DFT results

crystal; space group; system; theory; remark; result; experimental value
Ru2IrCo; I4/mmm, #139; -; SevenNet-l3i5 (machine-learned potential); -; "elastic constant C44 143.1 GPa; Poisson's ratio (Voigt–Reuss–Hill average) 0.357; isotropic aggregate VP 5.428 km s⁻¹; transverse sound velocity vt of the polycrystalline aggregate 2.558 km s⁻¹; Debye characteristic temperature from elastic data 360.4 K"; -
hexagonal close-packed Al; -; -; r2SCAN; -; atomic volume 16.0 Å³/atom; Al (Fm-3m): volume 16.60 Å³/atom (diffraction)
Sc3InN4; R-3m, #166; -; PBE; -; "a-axis length 3.234 Å; c lattice constant 31.39 Å; ρ 5.354 g/cm3; average nearest-neighbor distance 2.266 Å; shortest nearest-neighbor distance 2.246 Å"; -
WMo3Se2Te6; -; isolated sheet; r2SCAN; -; density of electronic states g(E) within roughly 0.4 eV on either side of the Fermi level 0.248 states/eV per atom; -
AgTaS3; Cmcm, #63; -; PBE; -; "a-axis length 3.393 Å; b 14.31 Å; c lattice constant 7.780 Å"; a = 3.376, b = 14.061, c = 7.749 Å (diffraction, on the paper's own axes)
Mg2PCl; P-6m2; O substituting for Cl, 1 in 8; LDA; doubtful; "net magnetic moment of the simulation cell (spin only) 0.004 Bohr magnetons; highest spin magnetic moment among all atomic sites 0.000 Bohr magnetons"; -
Cd3HgSTe2Se; Cm, #8; -; PBEsol; -; "ρ 6.211 g/cm3; average nearest-neighbor distance 2.628 Å; a-axis length 8.817 Å; b 8.826 Å; c lattice constant 6.212 Å; ∠(a, c) of the conventional cell 90.22 °"; -
WMoSe3Te; P2/m, #10; isolated sheet, 2 layers; PBE+D3(BJ); -; electron affinity 4.03 eV; -
FeB-type ZrSi; -; zirconium-site tungsten (W_Zr), 6.25% W; PBEsol; -; "a-axis length 6.888 Å; b 3.764 Å; c lattice constant 5.250 Å; average distance from the dopant site to its 7 nearest neighbors 2.697 Å; ΔV_atom/V_atom -1.511 %"; -
15R-ZnS; R3m; (11-20) surface, 5.8 Å film; PBE; -; "average nearest-neighbor distance 2.294 Å; z_max − z_min of the slab's atomic positions 4.113 Å; shortest nearest-neighbor distance 2.262 Å"; -
AgCuIn2S4 (100) surface; I-4, #82; 5.6 Å film; HSE06; -; calculated lowest direct band-gap energy E_dir 1.718 eV; -
InP; -; (110) surface slab, about 8 Å thick, with N for the outermost P; BLYP; -; electron affinity 4.29 eV; -
BiSbTe3; R3m, #160; isolated sheet, 2 layers; LDA; doubtful; electron affinity 4.71 eV; -
bcc Fe; Im-3m; (001) surface, 9.9 Å film; PBE; -; net spin moment 2.61 μB per atom; -
Mg2Zn2SnSiO8; Imm2; -; PBE; -; formation energy -2.06 eV per atom; -
Al5GaP2As4; Cm; -; r2SCAN; doubtful; CBM effective mass 0.32 m_0; -